Simulation summary

HSE06@PBE run on hexagonal Al2SeS in P-6m2, +1.6% biaxial strain parallel to (0001) finished: computed band gap = 1.84 eV
HSE06@PBE run on KPb2Br5 in I4/mcm finished: computed band gap = 3.83 eV [experiment: KPb2Br5 (monoclinic, P21/c): band gap = 4.12 eV]
GW (G0W0 from PBEsol) run on monoclinic HfZrO4 in Pc finished: computed band gap = 5.63 eV
HSE06@PBE run on Ba2HgB2O6 in R-3m finished: computed band gap = 3.22 eV
DFT-PBEsol run on rhombohedral LaNaO2 in R-3m finished: computed band gap = 1.94 eV
WC run on hexagonal MnNiP in P-62m finished: computed band gap = 0.00 eV
SCAN run on orthorhombic SrPbZrTiO6 in Pmm2, -1.5% [001] uniaxial strain finished: computed band gap = 2.83 eV
GW (G0W0 from PBE) run on trigonal InGaP2 in P3m1, +1.6% biaxial (0001) strain at constant perpendicular cell length finished: computed band gap = 1.06 eV [experiment: unstrained Ga0.5In0.5P (alloy, F-43m): band gap = 1.9 eV (298 K, direct, random alloy (disordered Ga/In))]
GLLB-SC run on rhombohedral Li2TaNbO6 in R-3 finished: computed band gap = 5.19 eV
DFT-PBEsol run on orthorhombic WMo in Cmmm, -1.6% [001] uniaxial strain finished: computed band gap = 0.00 eV
PBE0@PBE run on tetragonal CaAl2ZrO6 in P4/mmm, lattice fixed to that of PbAl2ZrO6 finished: computed band gap = 4.34 eV
HSE06@PBE run on monoclinic NaBiO3 in C2/m finished: computed band gap = 2.58 eV [experiment: NaBiO3 (R-3): band gap = 2.6 eV]
HSE06@PBE run on γ-GaSe, +0.8% biaxial strain parallel to (0001) (remark: doubtful: the step to a band edge, which was taken from another method's bands, may not hold here) finished: computed band gap = 1.12 eV [experiment: unstrained GaSe (R3m): band gap = 2.0 eV]
WC+SOC run on altaite (PbTe), +0.5% [001] uniaxial strain finished: computed band gap = 0.22 eV [experiment: unstrained PbTe (rock salt, Fm-3m): band gap = 0.19 eV (4 K, earlier experiment)]
PBE0 run on tetragonal SnSi9 in I-4m2, uniaxial [001] strain of +1%, laterally clamped finished: computed band gap = 1.55 eV
DFT-PBE run on trigonal WMoN2 in P3m1, +2% biaxial strain parallel to (10-10) finished: computed band gap = 0.00 eV